Calculated properties

DFT (PBEsol) run on boron nitride (Fmm2), (010)-plane biaxial strain: +2.4% finished: calculated E_g^dir = 4.268 eV; vs measured: BN (hexagonal (h-BN), P63/mmc): smallest direct gap 6.4 eV (film, 300 K, photocurrent spectroscopy)
SCAN run on Ti2Ni2GeSi (P21/m), +1% biaxial strain in the (010) plane, other dimensions held (remark: doubtful: the average over energy may be far from the value at the Fermi level itself, and can even change the other way) finished: average DOS within approximately ±0.4 eV of the Fermi level = 0.498 states/eV per atom
DFT (PBEsol) run on NaZnAs (P4/nmm) finished: heat of formation = -0.40 eV atom⁻¹
Stillinger-Weber (force field) run on ordered HgS0.75Te0.25 (P3m1) (remark: without LO-TO splitting) finished: highest optical phonon frequency at Γ = 341 cm^-1
DFT (LDA) run on ordered In0.5Al0.5P (P3m1), uniaxial ε_[1-100] = +3%, ε_⊥ = 0 finished: hole effective mass (harmonic mean over directions) = 0.228 m_e
hybrid DFT (HSE06) run on CaMgZn4As4 (P2/m), (001)-plane biaxial strain: -2.4% finished: calculated E_g^dir = 1.180 eV
PET-OMAD-S (machine-learned potential) run on indium sesquioxide (R-3m) finished: volume per atom = 26.4 Å³ per atom; vs measured: In2O3 (R-3c): volume 12.61 Å³/atom (diffraction)
SevenNet-0 (machine-learned potential) run on Mo3Al8 (C2/m), uniaxial ε_[010] = -3%, ε_⊥ = 0 finished: E_strained − E_unstrained = 6.619 meV atom⁻¹, tension-positive uniaxial stress = -4.818 GPa
HSE06@PBE run on calcium selenate (P6222), with the lattice vectors of CaSO4 finished: calculated E_g^dir = 6.181 eV
PBE+U run on Ba3ScNiO6 (R-3c) finished: maximum spin magnetic moment on a single atom = 1.510 Bohr magnetons
hybrid DFT (HSE06) run on strontium zirconium oxide (R3m), with the lattice vectors of SrTiO3 finished: calculated E_g^dir = 5.574 eV
revPBE run on YSc7N8 (P2/m), (001)-plane biaxial strain: -3% finished: E_strained − E_unstrained = 31.16 meV atom⁻¹, ⟨σ_∥⟩ (tension positive) = -14.47 GPa
WC run on trinickel aluminide (Fm-3m), at a pressure of 12 GPa finished: average DOS within approximately ±0.2 eV of the Fermi level = 0.658 states/eV per atom, avg. Fermi velocity v_F = 3.248 10⁵ m/s
DFT (PBE) run on CaGa2As2 (R-3m), +2% [11-20] uniaxial strain finished: lowest zone-center optical phonon frequency (negative if imaginary) = 69.39 cm^-1
DFT (LDA) run on ordered AlP0.25As0.75 (Pc), with the lattice vectors of Ga4PAs3 (remark: doubtful) finished: conduction-band effective mass = 0.31 m_e
PET-OMat-S (machine-learned potential) run on Nb3Co2NiSi3 (P3m1) finished: second-order elastic constant C44 = 46.56 GPa, Voigt-Reuss-Hill Poisson ratio ν_VRH = 0.337, v_L (polycrystal) = 6.126 km/s, S-wave velocity of the polycrystalline material = 3.039 km/s, Debye temperature from elastic constants = 409.2 K
EAM (force field) run on Fe3PtNi2 (C2/m), (001)-plane biaxial strain: +3% finished: volume per atom = 11.3 Å³ per atom
PET-OMat-S (machine-learned potential) run on t-selenium finished: second-order elastic constant C44 = 10.96 GPa, Voigt-Reuss-Hill Poisson ratio ν_VRH = 0.200; vs measured: C44 18.3 GPa (at room temperature, on a single crystal), Poisson's ratio 0.27 (from measured elastic constants, ultrasonic)
SevenNet-l3i5 (machine-learned potential) run on Bi4PO4I (C2/m), +1.5% biaxial strain in the (001) plane, other dimensions held finished: E_strained − E_unstrained = 3.532 meV atom⁻¹, ⟨σ_∥⟩ (tension positive) = 1.771 GPa
PBE+U run on MgNiCr3O8 (P21) finished: heat of formation = -2.06 eV atom⁻¹
HSE06@PBE run on W2MoO9 (Cmmm) finished: calculated E_g^dir = 2.577 eV
DFT (r2SCAN) run on WSeTe, sheet finished: calculated electronic band gap = 1.46 eV
DFT (PBE) run on InSbTe3, freestanding sheet, uniaxial Δa/a_0 = +2%, with a the shortest lattice vector finished: calculated E_g^dir = 1.051 eV
DFT (r2SCAN) run on SnGe2O6 (C2), (001)-plane biaxial strain: +1.2% finished: a = 9.257 angstrom, unit-cell parameter b = 4.999 angstrom, cell length c = 5.823 angstrom, D_calc = 4.437 g/cm³, mean distance to the closest neighbouring atom = 1.769 angstrom, shortest O nearest-neighbour distance = 1.738 angstrom